- Be₂Te₇Cl₆ (Pnnm, orthorhombic): r2SCAN+rVV10 mean electron mass 1.60 electron masses
- Np₃MgRb₂O₁₂ (R-3m, rhombohedral): r2SCAN shifted to the HSE06 gap refractive index at 589 nm (across c) 2.06, refractive index at 589 nm (along c) 1.96
- CoLi₃Na₃F₈ (C2/m, monoclinic): r2SCAN+U energy of formation -2.9 eV per atom
- K₄Rb₃O₄ (Amm2, orthorhombic): HSE06 computed gap of one spin 2.83 eV
- Y5Pt2Ge5 (C2/m): r2SCAN colour CIELAB (L*) 73, colour CIELAB (a*) 4, colour CIELAB (b*) 2, colour CIELAB (C*) 4
- IrCoSr₃O₆ (C2/c, monoclinic): HSE06 sizes of the largest moments within atomic spheres (Co) 2.63 μB, sizes of the largest moments within atomic spheres (Ir) 0.51 μB [experiment: IrCoSr3O6 (R-3c): ordered moment = 3.6 μB (for Co, 4 K, neutron powder diffraction), ordered moment = 0.6 μB (for Ir, 4 K, neutron powder diffraction)]
- Ga₂Zn₂Cu₂Sc (C2/m, monoclinic): r2SCAN elastic constant (C44) 26.9 GPa, elastic constant (C55) 39.5 GPa, elastic constant (C66) 66.4 GPa, elastic constant (C15) -42.1 GPa, elastic constant (C25) 18.8 GPa, elastic constant (C35) 16.1 GPa
- Fe₄MnTi₃ (P4/mmm, tetragonal): r2SCAN colour CIELAB (L*) 75, colour CIELAB (a*) 2, colour CIELAB (b*) 0.00, colour CIELAB (C*) 2